compound, symmetry, lab value, method, remark, bulk modulus [GPa]
Heusler Ni2MnSn, -, -, DFT (PBEsol), -, 163
SrMnSO2, P4/mmm, -, PET-OMat-S (machine-learned potential), not the ground state, 78
gallium arsenide GaAs, P6_3/mmc, "GaAs (F-43m): bulk modulus = 75.5 GPa (300 K, adiabatic)", DFT-LDA, -, 84
Mn-Cu compound MnCu3, Cmmm, -, SevenNet-0 (machine-learned potential), not the ground state, 75
cesium thallium iodide CsTlI2, P4/mmm, -, MACE-MPA-0 (machine-learned potential), -, 12
ordered W0.5Mo0.5N, Pmma, -, SevenNet-l3i5 (machine-learned potential), -, 348
InGa2Sb3, Imm2, -, DFT (PBE), -, 42
Hf2SiN4, Imma, -, MACE-MPA-0 (machine-learned potential), -, 207
ordered Co3As0.5P0.5, C2, -, PET-OMat-S (machine-learned potential), -, 184
HfMo2N3, C2/m, -, DFT (PBEsol), -, 331
delta′-NbN, -, "NbN (hexagonal epsilon-NbN, P63/mmc): bulk modulus = 360 GPa (powder, synchrotron XRD in diamond-anvil cell)", PET-OMAD-S (machine-learned potential), -, 294
MgS, F-43m, "MgS (Fm-3m): bulk modulus = 78.9 GPa (powder, high-pressure equation of state)", revPBE, -, 52